Simulation summary

Task: estimate the vdW-DF2 result for PbSnSeTe (P4/mmm) (-2% biaxial strain in the (001) plane).
Answer: atomic volume 35 Å³/atom

Task: estimate the DFT (LDA) result for rhombohedral Mn$_2$Co$_4$GaPb (R$\bar{3}$m, rhombohedral).
Answer: magnetization M 1.2 Bohr magnetons per atom

Task: estimate the DFT-PBEsol result for Co3FeSi4 (R3).
Answer: electronic DOS in a window of about ±0.2 eV centered on the Fermi energy 0.634 states/eV per atom, degree of spin polarisation around E$_F$ -44.44 % and maximum local spin moment 0.371 μB

Q: What does PBE+D3(BJ) give for MoSSe (P-3m1) (-3% biaxial strain in the (0001) plane)?
A: The minimum optical phonon frequency ω$_{min}$ at the Γ point (imaginary modes negative) is 34.88 1/cm.

Task: estimate the DFT-PBE result for a two-dimensional crystal of CrFeBr$_6$ (biaxially strained in plane by +1.6%) (remark: not the ground state).
Answer: ionization potential 6.6 eV

Q: What does WC give for tetragonal Pb$_3$GeO$_5$ (I4/mcm, tetragonal)?
A: The electron effective mass m* is 0.96 mₑ.

Q: What does SCAN give for rhombohedral Ru$_2$RhNiAl$_4$ (R$\bar{3}$m, rhombohedral) (-3% uniaxial deformation along [0001])?
A: The calculated band gap is 0.0 eV.

Q: What does vdW-DF-cx give for orthorhombic tungsten trioxide (Cmcm, orthorhombic)?
A: The atomic volume is 14 Å³/atom.
Experiment gives WO3 (P21/c) a volume of 13.24 Å³/atom (diffraction).